{"formula": "CoNi4Ag3 intermetallic", "sg": "P4mm", "case": "+1.5% (100) biaxial strain", "xc": "MACE-MPA-0 (machine-learned potential)", "V/N [A^3/atom]": 13.8}
{"formula": "IrSe2", "sg": "Pa-3", "xc": "DFT (LDA)", "density of states N(E) averaged over approximately EF ± 0.4 eV [states/eV per atom]": 0.708, "polycrystalline shear modulus in the Voigt-Reuss-Hill approximation [GPa]": 70.74, "VRH Young's modulus [GPa]": 184.7, "elastic tensor component C11 [GPa]": 268.7, "elastic tensor component C12 [GPa]": 102.5, "elastic tensor component C44 [GPa]": 63.51}
{"formula": "Cu3In2Sn3 intermetallic", "sg": "R-3m", "xc": "HISS", "remark": "doubtful: it relaxed to a cell whose proportions differ from the given one's by over 8%", "computed band-gap energy [eV]": 0.00}
{"formula": "ScNiAl2 intermetallic", "sg": "Cmcm", "case": "+3.6% strain along the [100] axis, no transverse cell relaxation", "xc": "DFT-r2SCAN", "average nearest-neighbour interatomic distance [Å]": 2.470, "d_min(Ni–first shell) [Å]": 2.423, "longest Ni–X distance (X = first-shell neighbor) [Å]": 2.980}
{"formula": "Ca3YNP2", "sg": "Immm", "case": "cell parameters taken from Ca3LaNP2", "xc": "DFT-HSE06", "computed band-gap energy [eV]": 1.46}
{"formula": "LiGaS2", "sg": "I-42d", "xc": "DFT-HSE06", "V/N [A^3/atom]": 20.0, "experimental value": "LiGaS2 (Pna21): volume 19.90 Å³/atom (diffraction)"}
{"formula": "L12 FePt3", "sg": "Pm-3m", "case": "+0.8% [111] uniaxial strain", "xc": "DFT-PBEsol", "remark": "not the ground state", "V/N [A^3/atom]": 14.4, "experimental value": "unstrained FePt3 (Pm-3m): volume 14.42 Å³/atom (diffraction)"}
{"formula": "strontium trisulfide (SrS3)", "sg": "Aea2", "case": "-1.2% (001) biaxial strain", "xc": "DFT-HSE06", "lattice parameter a [Å]": 6.902, "lattice parameter b [Å]": 7.981, "lattice parameter c [Å]": 7.319, "density ρ [g/cm³]": 3.028, "average nearest-neighbour interatomic distance [Å]": 2.291, "d_min(Sr–first shell) [Å]": 2.991}
{"formula": "Ca2MnO3 (calcium manganese oxide)", "sg": "Immm", "case": "+1.2% [010] uniaxial strain", "xc": "DFT-HSE06", "maximum site-projected spin moment [Bohr magnetons]": 4.559}
{"formula": "PtPd2Se6", "sg": "C2/m", "xc": "r2SCAN+rVV10", "density of states N(E) averaged over approximately EF ± 0.2 eV [states/eV per atom]": 0.314}
{"formula": "Na2UF6 (sodium uranium fluoride)", "sg": "P321", "xc": "DFT-PBEsol", "lattice parameter a [Å]": 5.992, "lattice parameter c [Å]": 3.675, "density ρ [g/cm³]": 5.784, "average nearest-neighbour interatomic distance [Å]": 2.273, "experimental value": "a = 5.95, c = 3.74 Å (β2), density 5.74 g/cm³ (β2, hexagonal, X-ray diffraction)"}
{"formula": "Li3SO4F", "sg": "P-43m", "xc": "SevenNet-l3i5 (machine-learned potential)", "V/N [A^3/atom]": 10.3}
{"formula": "Ge2N2O", "sg": "Cmc2_1", "case": "-2% [010] uniaxial strain", "xc": "DFT-PBEsol", "V/N [A^3/atom]": 13.6, "experimental value": "unstrained Ge2N2O (Cmc21): volume 13.68 Å³/atom (diffraction)"}
{"formula": "MgGa2HfO6", "sg": "R3", "case": "+1.5% uniaxial strain along [0001]", "xc": "MN15-L", "computed band-gap energy [eV]": 4.59}
{"formula": "Al2Ga4SbPAs4", "sg": "Cm", "xc": "r2SCAN+rVV10", "hole effective mass (harmonic mean over directions) [mₑ]": 0.186}
{"formula": "Ba2AlAgO4 (barium aluminum silver oxide)", "sg": "P4/mmm", "xc": "DFT-r2SCAN", "elastic tensor component C33 [GPa]": 162.8, "elastic tensor component C44 [GPa]": 28.15, "Poisson's ratio (Hill)": 0.314, "vL (polycrystal) [km/s]": 5.055, "vt (polycrystal) [km/s]": 2.633, "θD from elastic constants [K]": 350.7}